DFT results

1. skutterudite CeRu4P12: r²SCAN+D4 formation energy from the elements -0.80 eV atom⁻¹
2. CeN (space group Fm-3m): optB86b-vdW formation energy from the elements -1.64 eV atom⁻¹; vs measured: formation enthalpy = -78.2 kcal/mol (298 K)
3. calcite-type VBO3 (space group R-3c): r²SCAN+U formation energy from the elements -2.64 eV atom⁻¹
4. bismuth tellurium chloride (space group P6_3mc): optB86b-vdW formation energy from the elements -0.67 eV atom⁻¹; vs measured: formation enthalpy = -165.2 kJ/mol, or -0.5709 eV/atom (298 K, from decomposition vapour pressure data)
5. Ag2MoI4O14 (space group C2/c): r²SCAN+rVV10, corrected for spin-orbit coupling formation energy from the elements -0.67 eV atom⁻¹
6. antifluorite disodium telluride: DFT-r2SCAN formation energy from the elements -1.12 eV atom⁻¹; vs measured: formation enthalpy = -84 kcal/mol, or -1.21 eV/atom (298 K)
7. layered perovskite distrontium titanate: DFT-PBE formation energy from the elements -3.05 eV atom⁻¹; vs measured: formation enthalpy = -2287.4 kJ/mol (298 K)
8. ytterbium hexaboride (space group Pm-3m): DFT (LDA) formation energy from the elements -0.40 eV atom⁻¹
9. CsCu2I3 (space group Cmcm): PBE0 formation energy from the elements -0.84 eV atom⁻¹
10. GdIn3 (space group Pm-3m): r²SCAN0 formation energy from the elements -0.57 eV atom⁻¹
11. Cs2ZnSn3Se8 (space group P2_12_12_1): RPBE (remark: it relaxed far from the starting structure) formation energy from the elements -0.68 eV atom⁻¹
12. delafossite copper(I) chromite: revTPSS formation energy from the elements -1.42 eV atom⁻¹; vs measured: formation enthalpy = -670.8 kJ/mol, or -1.738 eV/atom (delafossite 3R, powder, 298 K, third-law analysis of literature emf data with measured heat capacity)
13. B2 titanium nickelide: r²SCAN+D4 formation energy from the elements -0.32 eV atom⁻¹; vs measured: formation enthalpy = -67 kJ/mol (B2)
14. NaYTe4O10 (space group P42/nbc): revPBE+D3 formation energy from the elements -1.51 eV atom⁻¹
15. NaCl-type thorium monosulphide: PBE0 formation energy from the elements -2.01 eV atom⁻¹; vs measured: formation enthalpy = -395.4 kJ/mol (298.15 K)
16. brown phase BaNd2CuO5: PBE0 formation energy from the elements -2.73 eV atom⁻¹